First-principles data

tetragonal Ca$_{10}$CuAg in I4/mmm (-2.4% biaxial strain in the (110) plane) was studied in PBEsol, where its average volume per atom equals 33.0 Å3/atom.

Within r²SCAN, tetragonal AgCdPO$_{4}$ in I$\bar{4}$ is found to have an average volume per atom of 15.8 Å3/atom.

As measured, Cd (P63/mmc) has a volume of 21.59 Å³/atom (diffraction). hcp Cd in P63/mmc was studied in LDA, where its average volume per atom equals 20.1 Å3/atom.

Sr2Sc2O5 in C2/m was studied in r²SCAN, where its avg. NN distance at the Sr site (7 neighbors) equals 2.637 Å.

tetragonal MgV$_{2}$Ga$_{4}$ in I4/mmm was studied in PBEsol+DMFT, where its largest lasting magnetic moment of any d shell in the paramagnetic regime equals 0.547 μB, its largest unscreened (instantaneous) d-shell local moment equals 1.982 μB and its QP mass enhancement equals 1.588.

Within AM05, orthorhombic Ir$_{2}$C in Pnnm is found to have an electronic density of states near the Fermi level (within about 0.2 eV) of 0.502 states/eV per atom.

Within HSE06, orthorhombic LaGaOSe$_{2}$ in Pbcm is found to have an average volume per atom of 20.3 Å3/atom.

trigonal RuCo$_{3}$Ni$_{2}$ in P3m1 was studied in HSE06 (remark: doubtful), where its average volume per atom equals 12.3 Å3/atom.

Sb2Se2Te in R-3m (at 1.5 GPa) was studied in HSE03, where its theoretical bandgap energy equals 0.43 eV.

hexagonal RuZn$_{2}$Ga in P6$_{3}$/mmc was studied in PBEsol, where its bulk modulus equals 136 GPa.

Within r²SCAN, hexagonal Ti$_{4}$SbN$_{2}$S in P$\bar{6}$m2 is found to have a theoretical bandgap energy of 0.00 eV.

Within HSE06, tetragonal BaMgIn$_{3}$ in I$\bar{4}$m2 is found to have an average volume per atom of 29.6 Å3/atom.

Within r²SCAN, orthorhombic TiIn in Pmma is found to have an average volume per atom of 19.2 Å3/atom.

Within PBEsol, rhombohedral CdIn$_{2}$SiO$_{6}$ in R$\bar{3}$ is found to have a stiffness matrix element C13 of 72.86 GPa, a stiffness matrix element C33 of 248.1 GPa, a stiffness matrix element C44 of 53.97 GPa, a Poisson's ratio from the Hill-averaged bulk and shear moduli of 0.305, a longitudinal sound velocity v$_{l}$ (polycrystalline) of 6.084 km/s and an isotropic aggregate V$_{S}$ of 3.223 km/s.

Experiment gives unstrained P (orthorhombic A17 black phosphorus, Cmce) a highest zone-centre phonon of 467 cm⁻¹ (Raman). Within r²SCAN+D3(BJ), monoclinic phosphorus in P2/m (+1% uniaxial strain along [010]) (remark: without LO-TO splitting) is found to have a highest phonon wavenumber at q = 0 (without LO–TO splitting) of 471 cm⁻¹.

In experiments on unstrained AgZnPO4 (P21/c), the volume is 14.08 Å³/atom (296 K, diffraction). AgZnPO4 in I-4 (-0.8% biaxial strain in the (001) plane) was studied in PBEsol+U, where its average volume per atom equals 14.0 Å3/atom.